DFT results

TaBiS₄ [Cm] / PBE+D3(BJ) / average interlayer spacing: 5.808 Å
NbYO₄(001) [P2/c], 10.6 Å film / HSE06@PBE / calculated E_g (direct): 5.589 eV [measured: bulk NbYO4 (C2/c): band gap 4.4 eV (transmittance)]
CaLiP(101̄0) [P6̄2m], 18.0 Å film / DFT (r2SCAN) / conduction band minimum below the vacuum level: 1.64 eV
IrO₂ [Pa3̄] / DFT (PBEsol) / V/N: 9.6 Å³/atom [measured: IrO2 (P42/mnm): volume 10.68 Å³/atom (diffraction)]
AlN(110) [F4̄3m], 4.6 Å film / r2SCAN+rVV10 / conduction band minimum below the vacuum level: 3.32 eV [measured: AlN (wurtzite, P63mc): electron affinity 1.9 eV (298 K)]
Ge₃SSeTe(112̄0) [P3m1], 4.0 Å film / WC (remark: doubtful: it includes the strain energy of another functional's geometry) / surface energy σ: 0.33 J/m^2
TiHfSi₂C₄ [P3m1] / DFT (PBE) / calculated electronic band gap: 1.02 eV
BiSbTe3 [R3m], sheet, 1 layer / PBEsol+D3 / ionisation energy: 5.15 eV
HfO2 [Pca21], (100) surface, 7.9 Å film / DFT (PBE) / mean nearest-neighbour distance: 2.014 Å / film thickness t from the outermost nuclear positions: 7.419 Å / minimum distance between any two atoms: 1.979 Å
Ga₃InSb₄ [P4̄3m] / MACE-MPA-0+D3(BJ) (machine-learned potential) / VRH shear modulus G: 22.47 GPa / E_Hill: 58.85 GPa / highest zone-center phonon frequency of the computed cell: 205.9 cm-1 / energy relative to the composition-weighted average of InSb and GaSb in their F4̄3m forms: 7.139 meV atom⁻¹ / Poisson's ratio (Voigt–Reuss–Hill average): 0.309 / empirically predicted hardness H_V: 3.393 GPa
ScLi₆Na(101̄0) [R3̄m], 7.2 Å film / DFT (PBEsol) / surface energy σ: 0.47 J/m^2
Ga₇P₄Sb₃ [R3] / r2SCAN+SOC / elastic tensor component C44: 41.40 GPa / highest zone-center phonon frequency of the computed cell: 360.9 cm-1 / Poisson's ratio (Voigt–Reuss–Hill average): 0.230 / empirically predicted hardness H_V: 6.982 GPa / polycrystalline P-wave velocity: 5.173 km/s / isotropic aggregate V_S: 3.064 km/s